| compound | space group | case | method | remark | result | measured |
|---|---|---|---|---|---|---|
| WC (tungsten monocarbide) | No. 225 | (110) biaxial strain, ε = -1.5% | GGA-PBE | - | mean atomic volume 10.2 Å3/atom | unstrained WC (P-6m2): volume = 10.38 Å³/atom (diffraction) |
| Ta2NbC3 (tantalum niobium carbide) | No. 12 | uniaxially strained by +1.6% along [001] | PET-OMat-S (machine-learned potential) | - | energy difference ΔE with respect to the unstrained lattice 3.578 meV per atom; uniaxial stress σ (positive in tension) 6.365 GPa | - |
| AsGa6P5 | No. 8 | - | WC | doubtful: it includes the strain energy of another functional's geometry | E_f -0.25 eV/atom | - |
| intermetallic Co5Cu3 | No. 187 | (0001) biaxial strain, ε = -1.2% | SevenNet-l3i5 (machine-learned potential) | - | energy difference ΔE with respect to the unstrained lattice 3.396 meV per atom; direction-averaged in-plane stress σ_ip (positive for tension) -4.107 GPa | - |
| LiAuTe (lithium gold telluride) | No. 194 | - | PBE+D3(BJ) | doubtful: it relaxed to a cell whose proportions differ from the given one's by over 8% | E_f -0.34 eV/atom | - |
| C40 tantalum digermanide | - | - | r²SCAN | - | a-axis lattice constant 4.972 Å; cell length c 6.743 Å; theoretical density 11.26 g/cc; average distance from each atom to its closest neighbor 2.660 Å; shortest Ge–neighbor distance in the first coordination shell 2.653 Å; d_max from Ge to its first coordination shell 2.897 Å | a = 4.943 Å (CrSi2 type), density = 11.392 g/cm³ (CrSi2 type, X-ray density) |
| RhNiAl2 | P4/mmm | - | MACE-MPA-0 (machine-learned potential) | - | mean atomic volume 12.8 Å3/atom | - |
| In8P5As3 | Pm | - | GGA-PBE | - | E_f -0.22 eV/atom | - |
| CGeOSr | No. 160 | - | GGA-PBEsol | - | E_f 0.17 eV/atom | - |
| MoSSe3V | No. 156 | under 2 GPa | LDA | - | net magnetization 0.04 μB per atom | - |
| Ge7Si6Sn | No. 146 | - | PET-OMat-S (machine-learned potential) | - | mean atomic volume 22.9 Å3/atom | - |
| NaAgB2 | P-6m2 | at 6 GPa | PBE+D4 | - | mean atomic volume 12.1 Å3/atom | - |
| MnNbAs2 (manganese niobium arsenide) | No. 164 | (0001) biaxial strain, ε = +1% | MACE-MPA-0 (machine-learned potential) | - | mean atomic volume 17.1 Å3/atom | - |
| Ge2HfO6Sn | No. 107 | under 6 GPa | GGA-PBEsol | - | calculated E_g^dir 2.494 eV | - |
| intermetallic RhPb2 | No. 140 | - | GGA-PBEsol | - | theoretical density 13.25 g/cc; average distance from each atom to its closest neighbor 2.886 Å; a-axis lattice constant 6.677 Å; cell length c 5.816 Å; Rh-site bond length averaged over the 10 nearest neighbours 2.891 Å | a = 6.664, c = 5.865 Å (C16 type) |
| As2O9VZn2 | No. 108 | - | PBE+U | - | net magnetization 0.00 μB per atom | - |